## rutile-type silica
PBE0@PBE results
calculated E_g: 7.90 eV
expt.: optical gap = 8.75 eV (single crystal, 290 K, optical absorption threshold)

## AlInN5Sc3 (space group Cm)
PET-MAD-S 1.6 (machine-learned potential) results
polycrystalline shear wave velocity: 5.164 km s⁻¹
Debye characteristic temperature from elastic data: 765.1 K

## CoNiPd2 (space group Pmm2)
WC results
D(E) averaged from about 0.2 eV below to about 0.2 eV above E_F: 1.042 states/eV per atom
⟨v_F⟩: 2.984 10⁵ m/s
spin polarization P close to the Fermi level: -73.63 %
maximum local spin moment: 1.953 μB

## ReSi4Ta (space group C2/m)
PBE results
remark: without LO-TO splitting
highest optical phonon frequency at Γ: 419 cm-1

## LuScP2 (space group P4/mmm), (110) surface, 10.9 Å film
PBEsol results
remark: doubtful: it includes the strain energy of another functional's geometry
γ_surf: 0.90 J/m²

## (001) O6Si2Sn surface (space group C2/c), slab thickness = 7.7 Å
PBEsol results
remark: doubtful: it includes the strain energy of another functional's geometry
γ_surf: 1.94 J/m²

## barium orthostannate (Ba2SnO4), (001)-oriented slab, ~13 Å thick
PBEsol results
calculated E_g: 2.81 eV

## Ga5Al2Sb7 (space group Imm2), neutral Sb vacancy (site 4 of 4), 28-atom cell, from the pure elements
AM05 results
remark: doubtful: it includes the strain energy of another functional's geometry
defect formation enthalpy ΔH_f: 2.65 eV